Calculated properties

WTiSi2C4(11-20) surface (P3m1), 6.3 Å thick
functional: HSE06
conduction band minimum below the vacuum level: 4.0 eV

YRh3Cu2 (P6/mmm)
functional: r2SCAN
a-axis lattice constant: 5.216 Å
c: 4.025 Å

SrCaB4C4 (I422)
functional: HSE06
bulk modulus B: 139 GPa

ZrP2O6F2 (P-3m1), two-dimensional crystal, 3 monolayers
functional: vdW-DF2
conduction band minimum below the vacuum level: 4.5 eV

tetragonal LaVO4 (I41/amd), Au substituting for V, 1 in 6
functional: vdW-DF-C09
remark: doubtful: it includes the strain energy of another functional's geometry
ΔE_sub: 12.8 eV

Ca2NH (Fd-3m)
functional: MS2
V/N: 16 A^3/atom
experiment: volume = 16.28 Å³/atom (293 K, diffraction)

MnAu8Cu2(110) surface (C2/m), 7.7 Å thick
functional: AM05
remark: doubtful: it includes the strain energy of another functional's geometry
surface energy per unit area: 1.7 J m-2

Co4Ni (Immm), (001) surface, 18.3 Å film
functional: SevenNet-0 (machine-learned potential)
surface energy per unit area: 2.2 J m-2